Simulation summary

formula  symmetry  system  experiment  functional  result
spinel ZnCr2S4  Fd-3m  -  saturation moment per atom 0.8571 μB (single crystal, in a saturating field, 1.5 K, pulsed-field magnetisation)  BLYP  net spin moment 0.86 μB per atom
intermetallic WSn2(0001)  P6_222  7.5 Å thick film  -  DFT-PBEsol  surface formation energy 1.24 J/m²